First-principles data

Task: estimate the DFT (PBE) result for strontium magnesium fluoride [Cmc21, No. 36] (under biaxial strain of -2% in the (001) plane).
Answer: calculated smallest direct gap 6.839 eV

Q: What does PBE+D3(BJ) give for Al2NP [R3m, No. 160] (under biaxial strain of -1% in the (0001) plane)?
A: The calculated band gap is 0.00 eV.

Q: What does PBE+D3(BJ) give for HfTi4Se10 [P-3m1, No. 164] (under biaxial strain of -0.8% in the (0001) plane)?
A: The volume is 20.9 Å³/atom.

Task: estimate the DFT (PBEsol) result for B2 ScPt [Pm-3m, No. 221].
Answer: volume 17.3 Å³/atom
Experiment gives ScPt (Pm-3m) a volume of 17.45 Å³/atom (diffraction).